Computed values

monoclinic ordered In0.5Ga2.5N2As (Cm), +3% axial strain in the [010] direction; MACE-MPA-0 (machine-learned potential); atomic volume: 16 Å3/atom
trigonal ordered AlP0.5As0.5 (P3m1), biaxial ε∥ = +0.75%, (0001) plane; r2SCAN meta-GGA; atomic volume: 22 Å3/atom
rhombohedral ordered MgPbAs1.5P0.5 (R3m); r2SCAN meta-GGA; atomic volume: 29 Å3/atom
rhombohedral Zr2TaNb2N5 (R3m), biaxial ε∥ = -2.25%, (0001) plane; DFT (PBEsol); atomic volume: 11 Å3/atom
monoclinic YScTa2O8 (C2); DFT (PBE); atomic volume: 12 Å3/atom
In2Al5 (C2/m), +0.5% biaxial strain in the (100) plane; PET-OMAD-S (machine-learned potential); atomic volume: 19 Å3/atom
rhombohedral ordered Mg0.5Zn0.5O (R3m), biaxial ε∥ = -2%, (10-10) plane; rigid-ion Morse (force field); atomic volume: 12 Å3/atom
monoclinic TiPtPd2Ge2 (P2/m); DFT (PBE); atomic volume: 16 Å3/atom
trigonal Al3As2Sb (P3m1), biaxial ε∥ = +0.5%, (0001) plane; DFT-LDA; atomic volume: 24 Å3/atom
hexagonal WRu (P-6m2); SCAN; atomic volume: 14 Å3/atom
Zn2InAlO5 (P63/mmc); DFT (PBEsol); atomic volume: 11 Å3/atom
α-Zn3P2; DFT (PBEsol); atomic volume: 18 Å3/atom; vs observed: volume = 18.59 Å³/atom (diffraction)
V2GaO4 (Fd-3m), -1% biaxial strain in the (110) plane; DFT-LDA; atomic volume: 10 Å3/atom
hexagonal Pd2AuAgZn2 (P-6m2); DFT (PBE); atomic volume: 16 Å3/atom
monoclinic Sc3YGa2N6 (Cm); MACE-MPA-0 (machine-learned potential); atomic volume: 14 Å3/atom
trigonal NaTi3Se6 (P-3m1); GFN1-xTB (tight binding) (remark: doubtful: it relaxed to a cell whose proportions differ from the given one's by over 8%); atomic volume: 18 Å3/atom
SnSi5C2Ge4 (Cm), +0.8% uniaxial strain along [100]; DFT-LDA; atomic volume: 18 Å3/atom
TiNbMoSi6 (P2), +1.2% biaxial strain in the (001) plane; DFT (PBEsol); atomic volume: 14 Å3/atom
Ga4NAs3 (P3m1); PET-OMat-S (machine-learned potential); atomic volume: 21 Å3/atom
Mg3FeF8 (Cmmm); MACE-MPA-0 (machine-learned potential); atomic volume: 12 Å3/atom
trigonal Sn4Si3C (P3m1); SevenNet-l3i5 (machine-learned potential); atomic volume: 25 Å3/atom
trigonal ordered In0.25Ga0.75Se (P3m1); PBE+rVV10L; atomic volume: 27 Å3/atom
orthorhombic CaSnO3 (Amm2); MACE-MPA-0+D3(BJ) (machine-learned potential); atomic volume: 13 Å3/atom; vs observed: CaSnO3 (Pm-3m): volume = 10.97 Å³/atom (diffraction)
Ta2Nb2AsP3 (C2); DFT-LDA; atomic volume: 16 Å3/atom
SrCaS2 (P4/mmm); rVV10; atomic volume: 26 Å3/atom
tetragonal ScCuCr2S4 (P4/mmm); DFT (PBE); atomic volume: 17 Å3/atom
HfSi (Cmmm); rSCAN; atomic volume: 17 Å3/atom; vs observed: HfSi (Pnma): volume = 16.97 Å³/atom (diffraction)
trigonal Ti3VAl2C2 (P3m1); DFT (PBEsol); atomic volume: 13 Å3/atom
hexagonal CsLaTi2Se6 (P-6m2); DFT (PBEsol); atomic volume: 24 Å3/atom
tetragonal YSc2AlN4 (I-4m2), +1.5% axial strain in the [100] direction; DFT (PBE); atomic volume: 12 Å3/atom
Ti2CS MAX phase; DFT-LDA; atomic volume: 12 Å3/atom; vs observed: volume = 12.49 Å³/atom (diffraction)
rhombohedral VMoN2 (R-3m); optB88-vdW; atomic volume: 10 Å3/atom